At the revTPSS level, monoclinic In₃N₆Sc₂Y (C2/m, no. 12) (remark: doubtful) shows a harmonic average of the effective mass of holes over crystal directions of 0.654 m_e.
According to r2SCAN meta-GGA, Hf2SnSiO8 (I-4m2) has an electron band mass of 0.58 m_e.
According to SCAN, tetragonal Al₃As₂P (I4̄m2, no. 119) (uniaxial [001] strain of +2.4%) has a strain energy E_s of 3.459 meV atom⁻¹ and a uniaxial stress (tension positive) of 2.146 GPa.
At the DFT (PBE) level, a sheet of PdTa2S3Se3 (+4.8% uniaxial strain in its plane, at right angles to a shortest lattice vector, other dimensions held) shows an E_vac − E_F of 5.3 eV.
According to DFT (PBE), β-Sn3N4 (P63/m) (+2% biaxial strain in the (11-20) plane, other dimensions held) has a strain energy E_s of 10.29 meV atom⁻¹ and a mean in-plane stress (negative in compression) of 4.807 GPa.
According to PBE+U, tetragonal As₂GdPdPt (P4/nmm, no. 129) has a maximum local spin moment of 6.910 μB.
According to DFT (PBEsol), cubic AgF₆GaK₂ (Fm3̄m, no. 225) has an arithmetic mean of the Voigt and Reuss shear moduli of 12.67 GPa, a VRH-averaged elastic modulus E of 35.36 GPa, a C11 of 91.99 GPa, a C12 of 38.44 GPa, a C44 of 7.27 GPa and a Hill-averaged Poisson ratio of 0.395.
According to DFT-LDA, trigonal Co₃Ir₂Ru (P3m1, no. 156) (remark: doubtful: it includes the strain energy of another functional's geometry) has a heat of formation of 0.1 eV per atom.
At the DFT (PBE) level, tetragonal I₂Li₄PbSe₂ (P4/mmm, no. 123) (uniaxial [100] strain of +1.2%) shows a strain energy E_s of 0.366 meV atom⁻¹ and a uniaxial stress (tension positive) of 0.374 GPa.
At the DFT (PBEsol) level, orthorhombic NiSi₂Zr (Pmn2₁, no. 31) (under biaxial strain of -1% in the (010) plane) shows an average DOS within approximately ±0.2 eV of the Fermi level of 0.289 states/eV per atom, a strain energy E_s of 2.332 meV atom⁻¹ and a mean in-plane stress (negative in compression) of -2.660 GPa.
At the LAK level, hexagonal Ni₂Ge (dinickel germanide) (P6₃/mmc, no. 194) shows an average DOS within approximately ±0.2 eV of the Fermi level of 0.565 states/eV per atom.
According to BLYP, tetragonal HfTiO₄ (hafnium titanate) (P4̄m2, no. 115) has a heat of formation of -3.3 eV per atom. As measured, HfTiO4 (orthorhombic alpha-PbO2 type, disordered, Pbcn) has a formation enthalpy of -2034 kJ/mol (powder, 298 K, oxide-melt solution calorimetry with tabulated oxide enthalpies).
At the DFT-LDA level, tetragonal AlNbO₆Pb₂ (P4/mmm, no. 123) (+1.5% (001) biaxial strain, out-of-plane dimension fixed) (remark: doubtful) shows a strain energy E_s of 7.172 meV atom⁻¹.
According to PET-OMAD-S (machine-learned potential), trigonal CGeNbSi (P3m1, no. 156) has a softest optical mode frequency at q = 0 (negative if unstable) of 124.5 cm⁻¹.
At the GW (G0W0@PBE) level, tetragonal ZrOS (zirconium oxide sulfide) (P4̄m2, no. 115) shows a calculated min. direct gap of 2.285 eV.
At the DFT (PBE) level, calcite-type magnesium carbonate shows a volume of 10 A^3/atom. When MgCO3 (R-3c) is measured, the volume is 9.31 Å³/atom (diffraction).